Ni2SiGe (No. 26), (110) surface, 8.7 Å thin film by DFT-PBE → density of states within about 0.2 eV of the Fermi energy 0.373 states/eV per atom
HfZrSe4 (No. 119), (100) surface, 5.3 Å thin film by DFT-PBEsol → EA 5.0 eV
CsMo3Se3 (No. 176), P_Se, site fraction 1/12 by revPBE → calculated E_LUMO − E_HOMO 0.000 eV
TiPtSi2 (No. 31), (100) surface, 6.0 Å thin film by RPBE → calculated band gap 0.0 eV
MnNiAl (No. 194) by DFT-PBE → net magnetic moment μ 1.1 Bohr magnetons per atom
ZrTi3Pd4Sn4 (No. 215) by DFT-PBEsol → heat of formation -0.7 eV/atom
Zr2CN (No. 6), Cl_C (site 2 of 4), with 25% chlorine by DFT-r2SCAN → density of states within about 0.4 eV of the Fermi energy 0.316 states/eV per atom
Fe2Ni3 (No. 12) by MACE-MPA-0 (machine-learned potential) → polycrystalline shear modulus in the Voigt-Reuss-Hill approximation 82.20 GPa, polycrystalline Young's modulus (Hill) 214.4 GPa, ν_VRH 0.304, vL (polycrystal) 5.888 km/s, aggregate shear-wave velocity VS 3.123 km/s, θD from elastic constants 462.5 K
TiMoAl6 (C2/m), Zn substituting for Al (next to 8 Al, 3 Mo and 1 Ti), 1 in 18 by DFT-r2SCAN → substitution energy 0.3 eV
AlN (Fm-3m), (110) surface, 10.1 Å film by PBE+D4 (remark: doubtful: it includes the strain energy of another functional's geometry) → γ_surf 3.8 J/m²
Ba4SeS3 (No. 221) by PBEsol+D3 → B0 46 GPa
GaSbTe3 (No. 160), sheet, 1 ML by PBE+D3(BJ) (remark: doubtful) → density of states within about 0.2 eV of the Fermi energy 0.269 states/eV per atom
In2GaP2Sb (P3m1) by DFT-PBE → lowest q = 0 optical phonon frequency ν_opt (minus sign if imaginary) 35.02 cm⁻¹
HgTiN2 (No. 156), (11-20) surface, 5.1 Å thin film by DFT (LDA) → E_vac − E_VBM 5.0 eV
MoSTe, sheet by r²SCAN+rVV10 (remark: doubtful) → EA 5.0 eV
Ge2N2O (No. 36), (010) surface, 5.8 Å thin film by PBE0@PBE → calculated band gap 3.7 eV
SnSSe (No. 11) by DFT (LDA) → calculated smallest direct gap 0.752 eV
SnBiSbTe4, sheet by HSE06@PBE → calculated largest energy gap near the Fermi level 0.911 eV, calculated E_LUMO − E_HOMO 0.911 eV
K6Si2O7 (No. 14), neutral V_K (site 1 of 3), 30-atom supercell by DFT-r2SCAN → average outward relaxation of the first-neighbor shell around the defect 0.133 Å, maximum atomic displacement in the host lattice 0.403 Å
CdMnTe2 (R3m), (11-20) surface, 6.9 Å film by DFT-PBE (remark: not the ground state) → γ_surf 0.3 J/m²
SbVSe4 (No. 74) by SevenNet-l3i5 (machine-learned potential) → polycrystalline shear modulus in the Voigt-Reuss-Hill approximation 10.88 GPa, polycrystalline Young's modulus (Hill) 29.21 GPa, ν_VRH 0.342, vL (polycrystal) 2.922 km/s, aggregate shear-wave velocity VS 1.432 km/s, θD from elastic constants 162.7 K
InGaTe2, sheet by MS2 (remark: doubtful: it includes the strain energy of another functional's geometry) → heat of formation -0.3 eV/atom
Ba4Te3Se (No. 221) by DFT-PBEsol → heat of formation -1.8 eV/atom
Ti2HfCN2 (I4/mmm) by DFT-PBEsol → lowest q = 0 optical phonon frequency ν_opt (minus sign if imaginary) 187.5 cm⁻¹
In4Se3S (No. 12), Pb_In (site 4 of 4), with 6.25% lead by PBE0 → calculated largest energy gap near the Fermi level 0.288 eV, calculated E_LUMO − E_HOMO 0.000 eV
HfPbSi4N8 (R3m) by GFN1-xTB (tight binding) → polycrystalline shear modulus in the Voigt-Reuss-Hill approximation 89.90 GPa, polycrystalline Young's modulus (Hill) 228.4 GPa, single-crystal elastic constant C11 294.6 GPa, single-crystal elastic constant C12 108.2 GPa, single-crystal elastic constant C13 103.4 GPa, single-crystal elastic constant C33 275.5 GPa
In2Ga3AlAs6 (Cm) by DFT-r2SCAN → heat of formation -0.4 eV/atom
NaTl (Fd-3m), (001) surface, 7.5 Å film by PET-MAD-S 1.6 (machine-learned potential) → γ_surf 0.4 J/m²
MnP-type nickel monosilicide (No. 62), (001) surface, 8.5 Å thin film by r²SCAN+rVV10 → density of states within about 0.2 eV of the Fermi energy 0.506 states/eV per atom
CdHgZn2P2BrCl (No. 8) by DFT (LDA) (remark: doubtful: it includes the strain energy of another functional's geometry) → heat of formation -0.4 eV/atom
tetragonal thallium monoselenide, (101) surface, 8.1 Å thin film by GLLB-SC → calculated band gap 1.8 eV [measured: bulk TlSe (I4/mcm): band gap = 0.74 eV]
FeCoNi (No. 156), (11-20) surface, 4.9 Å thin film by DFT-PBEsol → γ_surf 2.7 J/m²